Simulation summary

HSE06 run on mercury peroxide (HgO2) [Pa-3, #205], at 5 GPa finished: lowest optical phonon at the zone centre (negative if imaginary) = 45.49 cm⁻¹
r2SCAN run on LuSbI6 [C2, #5] (remark: doubtful: it includes the strain energy of another functional's geometry) finished: formation energy = -1.17 eV per atom
r2SCAN run on CuCd2GaSe4 [I-4, #82] finished: hole mass (harmonic mean over directions) = 0.212 m_e
WC run on ordered Cd0.5Hg0.5S [Pmn2_1, #31] (remark: doubtful: the gap is so narrow that the bands may be crossed or inverted) finished: calculated smallest direct gap = 0.087 eV
GFN1-xTB (tight binding) run on SnGe12Si3 [P3m1], +1.5% biaxial strain in the (0001) plane finished: volume = 24.8 Å³ per atom
HSE06+D3(BJ) run on HfZr2S2Se4 [P3m1] finished: volume = 22.9 Å³ per atom
r2SCAN run on LiTiRhPb [F-43m, #216], uniaxial strain ε = -0.5% along [001] finished: lowest optical phonon at the zone centre (negative if imaginary) = 161.7 cm⁻¹, mean electronic relative permittivity = 21.18, long-wavelength refractive index (mean over directions) = 4.602
SevenNet-0 (machine-learned potential) run on CaCu2Se2 [P-3m1] finished: shear modulus (Hill average) = 12.97 GPa, Young's modulus (Hill average) = 36.31 GPa, elastic constant C11 = 88.45 GPa, elastic constant C12 = 47.49 GPa, elastic constant C13 = 43.35 GPa, elastic constant C33 = 98.18 GPa
rMGGAC run on MgZrIrCo [F-43m, #216] finished: density of states within about 0.2 eV of the Fermi level = 0.174 states/eV per atom, mean Fermi velocity = 3.239 10⁵ m/s
SCAN+rVV10 run on SnZr3STe7 [P3m1, #156] finished: volume = 30.6 Å³ per atom
HSE06 run on ordered Mg0.5Hg0.5Te [P-4m2, #115] finished: lowest optical phonon at the zone centre (negative if imaginary) = 34.75 cm⁻¹
optPBE-vdW run on HfSn2S6 [R-3, #148] finished: volume = 24.2 Å³ per atom
HSE06 run on SrYAuSe3 [Cmcm, #63] finished: calculated band gap = 2.01 eV
PET-MAD-S 1.6+D3(BJ) (machine-learned potential) run on La3CuSnSe7 [P63] finished: volume = 25.9 Å³ per atom
r²SCANh run on beta-silicon nitride, uniaxial strain ε = -2.25% along [11-20] finished: calculated smallest direct gap = 5.940 eV [experiment: unstrained Si3N4 (cubic spinel, Fd-3m): band gap = 4.8 eV (powder, soft X-ray absorption and emission spectroscopy)]
r²SCAN0 run on ordered Si0.1Ge0.9 [I-4m2, #119], +1.6% strain along [110], no Poisson relaxation finished: calculated band gap = 1.55 eV